When Sn4S5 (space group I4/m) (+1.2% biaxial strain in the (110) plane) is calculated with PET-OMAD-S (machine-learned potential) (remark: without LO-TO splitting), the highest optical phonon frequency at Γ is 207 cm^-1.
When Cd5 Pt1 (space group No. 65) (on the lattice of PtAu5) is calculated with SevenNet-l3i5 (machine-learned potential) (remark: without LO-TO splitting), the highest optical phonon frequency at Γ is 186 cm^-1.
When Ga5 In1 Sb7 Sc1 (space group No. 160) (on the lattice of InGa5AlSb7) is calculated with GGA-PBEsol (remark: without LO-TO splitting), the highest optical phonon frequency at Γ is 258 cm^-1.
When ordered AgBr0.2I0.8 (space group No. 139) (-2% biaxial strain in the (110) plane) is calculated with r²SCAN (remark: without LO-TO splitting), the highest optical phonon frequency at Γ is 132 cm^-1.
When F1 O1 Sr1 (space group No. 12) (on the lattice of CaOF) is calculated with GGA-PBEsol (remark: without LO-TO splitting), the highest optical phonon frequency at Γ is 979 cm^-1.
When I6 Na2 Pt1 (space group No. 148) is calculated with rVV10 (remark: without LO-TO splitting), the highest optical phonon frequency at Γ is 164 cm^-1.
When Ba2BiNbO6 (space group R-3) (-1% biaxial strain in the (0001) plane) is calculated with r²SCAN+D3(BJ)-ATM (remark: without LO-TO splitting), the highest optical phonon frequency at Γ is 771 cm^-1.
When As1 B3 N2 (space group No. 119) (+1.5% uniaxial strain along [110]) is calculated with GGA-PBEsol (remark: without LO-TO splitting), the highest optical phonon frequency at Γ is 983 cm^-1.
When Ca1 In2 O1 S3 (space group No. 8) is calculated with HSE (remark: without LO-TO splitting), the highest optical phonon frequency at Γ is 470 cm^-1.
When HgGa4As4S (space group R3m) is calculated with GGA-PBEsol (remark: without LO-TO splitting), the highest optical phonon frequency at Γ is 347 cm^-1.
We ran PET-OMat-S (machine-learned potential) on Ag6 S2 Se1 (space group No. 139) (remark: without LO-TO splitting) and found that its highest optical phonon frequency at Γ is 203 cm^-1.
We ran GGA-PBEsol on Nb2 Si2 Zr1 (space group No. 127) (remark: without LO-TO splitting) and found that its highest optical phonon frequency at Γ is 456 cm^-1.
We ran GGA-PBEsol on Ge1 Ni1 Si1 (space group No. 31) (remark: without LO-TO splitting) and found that its highest optical phonon frequency at Γ is 393 cm^-1.
We ran r²SCAN on D019 WCo3 (space group P63/mmc) (+1.5% biaxial strain in the (10-10) plane) (remark: without LO-TO splitting) and found that its highest optical phonon frequency at Γ is 303 cm^-1.
When Pt2Al3 (space group R-3m) is calculated with r²SCAN (remark: without LO-TO splitting), the highest optical phonon frequency at Γ is 372 cm^-1.
We ran r²SCAN on Al1 Ga2 P3 (space group No. 119) (+1.5% biaxial strain in the (001) plane) (remark: without LO-TO splitting) and found that its highest optical phonon frequency at Γ is 443 cm^-1.
When La1 Mo5 (space group No. 123) is calculated with PET-OMat-S (machine-learned potential) (remark: without LO-TO splitting), the highest optical phonon frequency at Γ is 243 cm^-1.
We ran r²SCAN on Ag2NaInBr4 (space group P2/m) (remark: without LO-TO splitting) and found that its highest optical phonon frequency at Γ is 129 cm^-1.
We ran r²SCAN on Al2 O5 Zr1 (space group No. 63) (-1% biaxial strain in the (001) plane) (remark: without LO-TO splitting) and found that its highest optical phonon frequency at Γ is 865 cm^-1.
We ran PBEsol+D3 on ordered In0.75Ga0.25Se0.5S0.5 (space group No. 160) (remark: without LO-TO splitting) and found that its highest optical phonon frequency at Γ is 295 cm^-1.
When WP2 (tungsten diphosphide) (space group No. 12) (-1.5% uniaxial strain along [100]) is calculated with PET-MAD-S 1.6 (machine-learned potential) (remark: without LO-TO splitting), the highest optical phonon frequency at Γ is 454 cm^-1. When unstrained WP2 (C2/m) is measured, the highest zone-centre phonon is 508 cm⁻¹ (single crystal, Raman scattering).
When VNb3C2P2 (space group P3m1) is calculated with r²SCAN (remark: without LO-TO splitting), the highest optical phonon frequency at Γ is 610 cm^-1.
We ran MACE-MPA-0 (machine-learned potential) on Nb1 Pd1 Ru1 (space group No. 194) (remark: without LO-TO splitting) and found that its highest optical phonon frequency at Γ is 224 cm^-1.
We ran HSE on CuAlSe2 (space group P42/m) (+1.5% biaxial strain in the (001) plane) (remark: without LO-TO splitting) and found that its highest optical phonon frequency at Γ is 441 cm^-1.